crystal & space group & system & theory & remark & result & experimental value \\
\hline
Ta2Ti5MnO16 & Pmmm & - & r2SCAN+U & - & maximum on-site magnetic moment 4.05 μ_B; saturation magnetization 0.00 T; ferromagnetic stabilization energy relative to the lowest competing magnetic order -7 meV per magnetic atom & - \\
AlCo4MnSc2 & R-3m & - & r2SCAN meta-GGA & - & magnetization M 0.00 Bohr magnetons per atom & - \\
PbBi4Te7 & P-3m1 & - & optB86b-vdW & - & V/N 34.6 Å³ per atom & - \\
NiFeZr2Sb2 & I-42d & gap: HSE06, wavelength: 589, thickness: 500 & r2SCAN+rVV10 with independent particles and HSE06's gap, where absorption reaches 1 per μm & by direct transitions alone, 0.77 eV above the indirect gap & photon energy at α = 1 × 10⁴ cm⁻¹ 1.72 eV & - \\
chalcopyrite In0.5Ga0.5P & I-42d & - & evGW0 & - & calculated band-gap energy 2.08 eV & In0.5Ga0.5P (alloy, F-43m): band gap 1.9 eV (295 K) \\
CoCuLa2O6 & R-3 & - & r2SCAN+rVV10 & - & maximum on-site magnetic moment 2.49 μ_B & - \\
FeS2O6F2 & P1 & double counting: following, kelvin: 600 & PBEsol+DMFT at 600 K, paramagnetic & - & maximum single-axis long-lived local moment of the paramagnetic phase from DMFT 3.9 μ_B; largest equal-time local moment along one axis in DMFT 3.90 μ_B & - \\
Bi2O3 & Cmc21 & - & r2SCAN+rVV10 & - & theoretical density 8.65 g/cm^3; energy relative to the most stable decomposition products 60 meV per atom; atomisation energy per atom 4.01 eV atom⁻¹ & Bi2O3 (P21/c): cohesive energy 1735.6 kJ/mol, or 3.5977 eV per atom (298 K, enthalpy of atomisation at 298.15 K); Bi2O3 (bismite, P21/c): density 9.37 g/cm³ \\